Calculated properties

Task: estimate the DFT-PBEsol result for aluminum (Al) (Fm-3m, cubic).
Answer: a 4.020 angstrom, volumetric mass density 2.759 g/cc, average nearest-neighbor distance 2.842 angstrom and mean Al–neighbor distance (12 nearest neighbors) 2.842 angstrom
Measurements on it find a = 4.05 Å (pure aluminum) and a density of 2.7 g/cm³ (fcc).

Task: estimate the DFT-PBEsol result for niobium carbide (NbC) (P-6m2, hexagonal) (in the unit cell of NbN).
Answer: frequency of the lowest Γ-point optical mode (negative values denote imaginary frequencies) 545.5 1/cm, ρph(300 K) in the ab plane 37.49 μΩ·cm, phonon-induced electrical resistivity in the c direction at 300 K 36.51 μΩ·cm, electron-phonon coupling constant λ 1.247 and electronic mean free path ℓ at 300 K 2.092 nm
Experimentally, unstrained NbC (Fm-3m) has a resistivity of 51.1 μΩ cm (298 K). Experimentally, unstrained NbC (cubic (A1), Fm-3m) has a resistivity of 35 μΩ cm. Experimentally, unstrained NbC (rocksalt, Fm-3m) has an electron–phonon coupling constant of 0.848 (single crystal, by McMillan's formula, resistivity and susceptibility with McMillan equation).